Computed values

Compound  Space group  experiment  Functional  Remark  Result
Al4GeSb2Te  I-42m  -  DFT-HSE06  -  calculated least direct gap 1.58 eV
zircon-type ErCrO4  -  -  r²SCAN+U  4f levels left out  calculated least direct gap 0.62 eV
thortveitite-type In2Ge2O7  -  band gap = 4.43 eV  DFT-HSE06  -  calculated least direct gap 3.89 eV; calculated band gap with spin-orbit coupling 3.90 eV; density 5.67 g/cm³; energy above competing phases -27 meV/atom
trigonal YbMg2Bi2  P-3m1  band gap = 0.3 eV (powder, thermal gap from Arrhenius fit of intrinsic resistivity)  DFT-HSE06  -  calculated least direct gap 0.83 eV